Computed values

crystal; space group; case; functional; remark; volume [Å³ per atom]; expt.
Sr6SbAs2Br3; C2/m; -; PET-OMat-S+D3(BJ) (machine-learned potential); -; 33; -
stannite-type SnZnCu2S4; -; +0.75% uniaxial strain along [100]; HSE; -; 20; unstrained SnZnCu2S4 (I-4): volume = 20.02 Å³/atom (293 K, diffraction)
Sr2Cs2AsSb; P4mm; -; PET-OMAD-S+D3(BJ) (machine-learned potential); -; 40; -
zirconium vanadium gold nitride Zr2VAuN; P4/mmm; -; AM05; -; 15; -
Sr3OS2; P-3m1; -; SevenNet-0 (machine-learned potential); -; 24; -
1T-SiTe2; -; +2% uniaxial strain along [11-20]; BEEF-vdW; -; 29; -
cadmium bismuth oxide Cd4Bi2O; I4/mmm; -; MACE-MPA-0 (machine-learned potential); -; 24; -
calcium tin telluride Ca2SnTe3; Immm; -; PET-OMAD-S (machine-learned potential); -; 31; -
W5Ru intermetallic; Cmmm; -; GGA-PBEsol; -; 15; -
WCu3Al4 intermetallic; Cmmm; -; r²SCAN+SOC; -; 14; -
TiB3N4; Pm; -; GGA-PBEsol; -; 8; -
BiSr4Te2Br; I4/mmm; -; HSE; -; 38; -
niobium vanadium fluoride NbVF6; I4/mmm; +1% uniaxial strain along [110]; GGA-PBEsol; -; 16; -
NbCoMo4; Cmm2; +0.8% biaxial strain in the (001) plane; r²SCAN; -; 15; -
La2PtZn; Amm2; -; HSE; -; 27; -
Al6N3PAs2; P31m; -; HSE; -; 16; -
W3NbCN3; Amm2; -; MACE-MPA-0 (machine-learned potential); -; 10; -
MgRuGe2O6; C2/m; -; GGA-PBEsol; -; 11; -
CaHOI; P6_3mc; at 1.5 GPa; PET-OMat-S (machine-learned potential); -; 19; -
YCu4Ag intermetallic; F-43m; -; GAM; -; 16; -
Mg3YCu4 intermetallic; P4/mmm; -; GGA-PBEsol; -; 17; -
calcium gallium hydride CaGaH5; P2_1; +2% biaxial strain in the (001) plane; SevenNet-l3i5 (machine-learned potential); -; 11; -
In2NP; P3m1; -; PET-OMat-S (machine-learned potential); -; 21; -
MnGa; P213; -; HSE; doubtful; 17; -
WInO4; Cmmm; +2% biaxial strain in the (001) plane; r²SCAN; -; 12; -
ZnHg4S4Te; Imm2; -; r²SCAN; -; 26; -
aluminum vanadium oxide AlVO4; F-43m; at 6 GPa; r²SCAN; -; 20; -
TiCoPtGa intermetallic; I-4m2; at 4 GPa; HSE; -; 13; -
SnPbSSe; R3m; +1.6% biaxial strain in the (0001) plane; PET-OMat-S (machine-learned potential); -; 28; -
Heusler Co2MnSi; -; -; DFT-LDA; -; 10; volume = 11.09 Å³/atom (diffraction)
yttrium nickel germanide YNi2Ge; P6_3/mmc; -; GGA-PBEsol; -; 16; -
AcSCl; F-43m; -1% biaxial strain in the (111) plane; PET-OMat-S (machine-learned potential); -; 29; -